Calculated properties

At the GW (G0W0 from PBE) level, Al2PAs [P3m1] (-2% uniaxial strain along [0001]) shows a theoretical minimum vertical band gap of 2.637 eV.
According to revPBE, cubic LaAlO3 [Pm-3m] (-1% biaxial strain in the (001) plane) has a theoretical minimum vertical band gap of 3.558 eV. Measurements on unstrained LaAlO3 (R-3c) find a band gap of 5.6 eV (single crystal, optical measurement).
According to GLLB-SC, a sheet of SnPtSSe3 has a theoretical minimum vertical band gap of 1.673 eV.
According to HSE06@PBE, Ca2ZrSnO6 [P4/mmm] (on the lattice of Pb2ZrSnO6) has a theoretical minimum vertical band gap of 4.274 eV.